crystal & space group & case & method & result & expt. \\
\hline
tetragonal CrGe$_2$O$_6$ & P4$_2$/mnm & - & DFT-PBE & V/N 9.7 Å3/atom & - \\
tetragonal Mg$_2$IrH$_5$ & P4/nmm & - & DFT-r2SCAN & q$_{Bader}$(H) -0.43 e & - \\
FrAu3S2 & C2 & - & HSEsol & E$_f$ -0.46 eV/atom & - \\
orthorhombic VNiB$_2$ & Pnma & - & DFT-PBE & bulk elastic modulus 260 GPa & - \\
NaSmB4O8 & P21212 & - & r²SCAN+rVV10 & V/N 10.9 Å3/atom & - \\
orthorhombic BaAu$_2$P$_4$ & Fddd & - & DFT-PBE & V/N 23.7 Å3/atom & volume = 22.54 Å³/atom (293 K, diffraction) \\
monoclinic Mg$_2$ZrI$_6$ & P2$_1$/m & - & r²SCAN+rVV10 & V/N 33.6 Å3/atom & - \\
cubic Ru$_2$MoGa & Fm-3m & - & DFT-PBE & V/N 14.4 Å3/atom & - \\
orthorhombic GdTiO$_3$ & - & - & r²SCAN+U & largest atom-resolved magnetic moment 6.83 Bohr magnetons; magnetization 1.18 T; FM stabilisation energy against the most favourable competing order -25 meV per magnetic atom & saturation moment per atom = 1.16 μB (at high field, magnetization) \\
Fe3Cr5S12 & P1 & - & DFT-r2SCAN & V/N 18.2 Å3/atom & - \\
tetragonal Y$_3$Pt$_2$ & P4/mbm & - & DFT-r2SCAN & magnetic moment 0.00 μB/atom & - \\
monoclinic HfWO$_5$ & C2/c & - & DFT-HSE06 & V/N 17.3 Å3/atom & - \\
CaGdAgS3 & C2/m & - & r²SCAN+rVV10 & V/N 22.1 Å3/atom & - \\
tetragonal YbTiGe & P4/nmm & - & DFT-r2SCAN & V/N 21.1 Å3/atom & - \\
RbKAuAs & Pbcm & - & r²SCAN+rVV10 & magnetic moment 0.00 μB/atom & - \\
rhombohedral FeRhF$_6$ & R-3 & - & DFT-r2SCAN & theoretical E$_g$ 1.17 eV & - \\
tetragonal YZr$_2$H$_7$ & I4$_1$md & - & DFT-r2SCAN & E$_f$ -0.56 eV/atom & - \\
Fe6GaSn & Fm-3m & - & DFT-PBE & V/N 13.0 Å3/atom & - \\
triclinic CsGa$_{27}$Ge$_{25}$Te$_{26}$ & P1 & NM calculation & r²SCAN+rVV10 & theoretical E$_g$ 0.93 eV & - \\
rhombohedral TaSBr & R3m & - & optB86b-vdW & V/N 22.0 Å3/atom & - \\
monoclinic FeVO$_3$F & Cc & - & r²SCAN+U & largest atom-resolved magnetic moment 3.88 Bohr magnetons; magnetization 0.00 T; FM stabilisation energy against the most favourable competing order -78 meV per magnetic atom & - \\
tetragonal TcMn$_6$Ir$_6$ & P4/m & - & DFT-r2SCAN & magnetic moment 0.00 μB/atom & - \\
LiSbS2 & C2/m & no spin & DFT-r2SCAN & V/N 22.5 Å3/atom & - \\
cubic Ir$_6$Ga$_2$B & Fm-3m & - & DFT-PBE & magnetic moment 0.00 μB/atom & - \\